First-principles data

formula & symmetry & case & experiment & functional & remark & result \\
\hline
BaPbSn2O6 & Pm & - & - & MACE-MPA-0 (machine-learned potential) & - & softest optical mode frequency at q = 0 (negative if unstable) -42.55 cm⁻¹ \\
PdCoSn2 & Pnnm, #58 & - & - & MACE-MPA-0 (machine-learned potential) & - & enthalpy of formation -0.2 eV per atom \\
PbZnSSe & R3m, #160 & - & - & vdW-DF-cx & without LO-TO splitting & ω_max(Γ) 222 cm⁻¹ \\
ScGaO3 & R32 & on the lattice of InGaO3 & - & LDA & - & average electron effective mass 0.42 mₑ \\
Hf3SiO8 & P-43m, #215 & in the Hf3TiO8 lattice & - & PBE & - & theoretical E_gap 4.1 eV \\
TlPbI3 & Pm-3m, #221 & - & - & LDA & - & Hill-averaged shear modulus GH 6.94 GPa; polycrystalline Young's modulus (Hill) 18.87 GPa; C11 57.35 GPa; C12 4.86 GPa; C44 1.53 GPa \\
Mn2SeTe & - & sheet & - & HSEsol & - & maximum site-projected spin moment 2.746 μ_B \\
EuZnSn & Immm & - & - & MACE-MPA-0 (machine-learned potential) & - & softest optical mode frequency at q = 0 (negative if unstable) -29.47 cm⁻¹ \\
cubic CsPbF3 & - & under biaxial strain of +1.5% in the (001) plane, other dimensions fixed & - & MACE-MPA-0 (machine-learned potential) & - & softest optical mode frequency at q = 0 (negative if unstable) -37.89 cm⁻¹ \\
DyPtBi & F-43m & - & - & r²SCAN & - & total magnetic moment per atom 1.6 μB/atom \\
β-Zr2N2S & - & - & - & HSE06@PBE & - & theoretical Eg^dir 2.792 eV \\
BiNbSe4 & P-6m2, #187 & - & - & PBEsol & - & DOS within ~0.2 eV of EF 0.840 states/eV per atom \\
CuAsF4 & Cmmm, #65 & under 6 GPa & - & PBEsol & - & lattice constant a 6.562 Å; lattice parameter b 6.760 Å; cell parameter along the c axis 3.354 Å; crystallographic density Dx 4.787 g cm⁻³; mean nearest-neighbour (NN) spacing 2.020 Å; minimum distance from As to its nearest neighbors 1.984 Å \\
TaNbAl6 & C2/m, #12 & - & - & r2SCAN+SOC & - & DOS within ~0.2 eV of EF 0.121 states/eV per atom \\
CoInSn2 & P-6m2, #187 & - & - & r2SCAN+rVV10 & doubtful: it includes the strain energy of another functional's geometry & enthalpy of formation 0.1 eV per atom \\
Ni8GeSi7 & Pm & - & - & PBEsol & - & enthalpy of formation -0.6 eV per atom \\
hcp Zn & P63/mmc, #194 & - & - & rev-vdW-DF2 & - & resistivity–mean free path product in the basal plane 10.19 10⁻¹⁶ Ω m²; (ρλ)_c 7.836 10⁻¹⁶ Ω m² \\
CaS2 & I4/mmm, #139 & - & - & PBE & - & hole eff. mass (directional harmonic avg.) 0.803 mₑ \\
In2GaP3 & Imm2, #44 & - & - & RPBE+D3 & - & theoretical E_gap 1.0 eV \\
ScN & Fm-3m, #225 & - & volume = 10.94 Å³/atom (diffraction) & LDA & - & V/N 11 Å^3/atom \\
Cu6InSn & P4/mmm, #123 & under biaxial strain of +1% in the (001) plane, other dimensions fixed & - & PBE & - & DOS within ~0.2 eV of EF 0.309 states/eV per atom; mean in-plane normal stress in the tension-positive convention 2.285 GPa \\
LiRuCd2 & Fm-3m, #225 & in the LiRuIn2 lattice & - & PBE & - & Hill-averaged Poisson ratio 0.333; longitudinal sound velocity vl (polycrystalline) 3.920 km s⁻¹; transverse wave speed cT in a polycrystalline solid 1.962 km s⁻¹; Debye temperature ΘD from the average sound velocity 253.2 K \\
Mn2Co4InAl & R-3m, #166 & - & - & MACE-MPA-0 (machine-learned potential) & - & enthalpy of formation -0.2 eV per atom \\
Hf3Si3N8 & R3, #146 & - & - & PBEsol & - & theoretical Eg^dir 2.707 eV \\